Computed values

HfTiN (space group Cmmm), +1.5% biaxial strain in the (001) plane by PBEsol → volume 13.8 Å³ per atom
rock-salt lead monoselenide (space group No. 225) by r2SCAN → volume 29.5 Å³ per atom [measured: volume 28.45 Å³/atom (120 K, diffraction)]
Cu2ZrP2 (space group No. 164), (0001) plane strained biaxially by +1.6% by MACE-MPA-0 (machine-learned potential) → volume 15.9 Å³ per atom
BaSrTi2O6 (space group P4/mmm) by PBE → volume 12.7 Å³ per atom
ordered In0.5Ga0.5As0.5Sb0.5 (space group No. 156), (0001) plane strained biaxially by +1% by PBE → volume 30.5 Å³ per atom
Co2PtNi (space group No. 65), -0.75% [001] uniaxial strain by PBEsol → volume 11.7 Å³ per atom
NbMoCo6 (space group P-6m2), -3.6% uniaxial strain along [11-20] by PBE → volume 11.5 Å³ per atom
ordered Ba0.5Ca0.5TiO3 (space group No. 123) by rigid-ion Morse (force field) → volume 12.1 Å³ per atom
Ta3VSe10 (space group Amm2) by PBEsol → volume 31.2 Å³ per atom
CoCuTe4 (space group No. 14) by PBEsol → volume 21.3 Å³ per atom
InN (indium mononitride) by PBEsol → volume 15.4 Å³ per atom [measured: volume 15.39 Å³/atom (diffraction)]
pyrite-type platinum diphosphide (space group No. 205) by r2SCAN → volume 15.6 Å³ per atom [measured: volume 15.40 Å³/atom (diffraction)]
Al2Mo (space group No. 123) by PBE → volume 19.2 Å³ per atom
CaCdZn10 (space group No. 191), +3.6% [11-20] uniaxial strain by MACE-MPA-0 (machine-learned potential) → volume 17.6 Å³ per atom
ordered Hf0.5Zr0.5S2 (space group No. 11) by MACE-MPA-0 (machine-learned potential) → volume 20.6 Å³ per atom
La3AlGe (space group Pm-3m) by PBEsol → volume 36.0 Å³ per atom
CoNiGe2 (space group No. 26), (100) plane strained biaxially by -0.75% by PET-OMat-S (machine-learned potential) → volume 13.4 Å³ per atom
YInAl2N4 (space group No. 10) by LDA → volume 10.7 Å³ per atom
Sr2IrO2S2 (space group No. 44) by MACE-MPA-0 (machine-learned potential) → volume 19.0 Å³ per atom
ordered Y3Sc0.5Ga0.5N4 (space group No. 12) by PBEsol → volume 13.3 Å³ per atom
Sn3Si5C4Ge4 (space group P3m1) by r2SCAN → volume 17.7 Å³ per atom
Co2PtSi6 (space group No. 139) by PBE → volume 13.9 Å³ per atom
Si4C3Ge (space group No. 38) by SevenNet-0 (machine-learned potential) → volume 12.7 Å³ per atom
Be12Cr (space group No. 139) by SevenNet-0 (machine-learned potential) → volume 8.2 Å³ per atom
ZrVC2 (space group No. 166), -1.2% [11-20] uniaxial strain by LDA → volume 10.4 Å³ per atom
BaLu2Co2O7 (space group No. 12) by PBE+U → volume 12.1 Å³ per atom
InGa5P3As3 (space group No. 6), -3% [100] uniaxial strain by GFN1-xTB (tight binding) → volume 23.1 Å³ per atom
ordered Hf0.5Zr0.5O2 (space group No. 115) by SCAN → volume 11.1 Å³ per atom
Pd2Fe3 (space group R-3m) by PBE → volume 13.6 Å³ per atom
As2TaNb3Ge4Sb2 (space group I4mm) by PBEsol → volume 17.7 Å³ per atom
In4P2AsSb (space group Cm) by MACE-MPA-0 (machine-learned potential) → volume 29.5 Å³ per atom
stishovite (silicon(IV) oxide) by PET-OMAD-S (machine-learned potential) → volume 7.9 Å³ per atom [measured: volume 7.76 Å³/atom (diffraction)]